1. tetragonal CaWO4, +1.12% shear strain between [110] and [001]: HSE06 (remark: without LO-TO splitting) highest phonon wavenumber at q = 0 (without LO–TO splitting) 949 1/cm [measured: unstrained CaWO4 (scheelite, I41/a): highest zone-centre phonon = 912 cm⁻¹ (quoted from earlier observation)]
2. Bi2N (I41/amd): PET-OMat-S (machine-learned potential) formation energy per atom 0.63 eV atom⁻¹